DFT results

rutile TiO₂ (P4₂/mnm, no. 136); DFT (PBE); E_form -3.0 eV per atom; vs experiment: formation enthalpy -945 kJ/mol (rutile, 298.15 K)
Ni₄MoV (C2/m, no. 12); PBE+D2 (remark: doubtful: it includes the strain energy of another functional's geometry); E_form -0.1 eV per atom
RhTaTe₄ (Pmn2₁, no. 31), isolated sheet, 1-layer-thick film; MACE-MPA-0 (machine-learned potential) (remark: doubtful: it includes the strain energy of another functional's geometry); E_form -0.4 eV per atom
TaZr₂ScO₈ (I4̄, no. 82); DFT (PBE); E_form -3.3 eV per atom
CrTiC₂ (R3̄m, no. 166); DFT (PBEsol); E_form -0.4 eV per atom
VBGe2 (P3m1); DFT-LDA (remark: doubtful: it includes the strain energy of another functional's geometry); E_form 0.3 eV per atom
Pt₄NiY (Cmmm, no. 65); PET-OMat-S (machine-learned potential); E_form -0.7 eV per atom
PtHf₄S₈Se₂ (Cm, no. 8), isolated sheet, 1-layer-thick film; PET-MAD-S 1.6+D3(BJ) (machine-learned potential); E_form -1.4 eV per atom
ordered Hf₀.₂₅Zr₀.₇₅Si (Pm, no. 6); rVV10 (remark: doubtful: it includes the strain energy of another functional's geometry); E_form -0.8 eV per atom
In3Ga2P3As2 (Cm); PBE+D3(BJ) (remark: doubtful: it includes the strain energy of another functional's geometry); E_form -0.2 eV per atom
SiC (Ama2); optB86b-vdW (remark: doubtful: it includes the strain energy of another functional's geometry); E_form 0.7 eV per atom; vs experiment: SiC (phase not stated): formation enthalpy -65.3 kJ/mol (298 K)
CoFe₂ (Fmmm, no. 69); DFT (PBE); E_form 0.0 eV per atom
WHfN₂ (P6̄, no. 174); DFT (PBE); E_form -1.0 eV per atom
ordered YTa₀.₅Nb₀.₅O₄ (C2, no. 5); LAK (remark: doubtful: it includes the strain energy of another functional's geometry); E_form -3.6 eV per atom
ordered In₀.₇₅Al₀.₂₅N (C2/m, no. 12); PET-OMat-S (machine-learned potential); E_form 0.0 eV per atom
K2AgGaF6 (Fm-3m); WC; E_form -2.4 eV per atom
ordered Zr₀.₅Ti₀.₅O₂ (Pmmm, no. 47); SevenNet-0+D3(BJ) (machine-learned potential); E_form -3.2 eV per atom; vs experiment: ZrTiO4 (alloy, Pbcn): formation enthalpy -2024 kJ/mol, or -3.497 eV/atom (298 K, oxide-melt solution calorimetry)
ordered Hg₀.₇₅Mg₀.₁₂₅Zn₀.₁₂₅S₀.₇₅Se₀.₂₅ (Cm, no. 8); DFT-LDA (remark: doubtful: it includes the strain energy of another functional's geometry); E_form -0.5 eV per atom
Sc3InAlN5 (R3m); MACE-MPA-0+D3(BJ) (machine-learned potential); E_form -1.5 eV per atom
HgSc₃NaSbAs₃ (R3m, no. 160); vdW-DF-C09 (remark: doubtful: it includes the strain energy of another functional's geometry); E_form -0.5 eV per atom
ordered Ge₀.₅Si₀.₅O₂ (Pmn2₁, no. 31); DFT-LDA (remark: doubtful: it includes the strain energy of another functional's geometry); E_form -2.6 eV per atom
Ni2P2S3Te3 (Cm), sheet, 1 layer; rev-vdW-DF2; E_form -0.1 eV per atom
HfSn2Se6 (C2/m); DFT (PBEsol) (remark: doubtful: it includes the strain energy of another functional's geometry); E_form -0.7 eV per atom
WS₂ (P6₃/mmc, no. 194); SevenNet-l3i5+D3(BJ) (machine-learned potential); E_form -1.0 eV per atom; vs experiment: formation enthalpy -259.4 kJ/mol, or -0.8962 eV/atom (hexagonal, 298 K)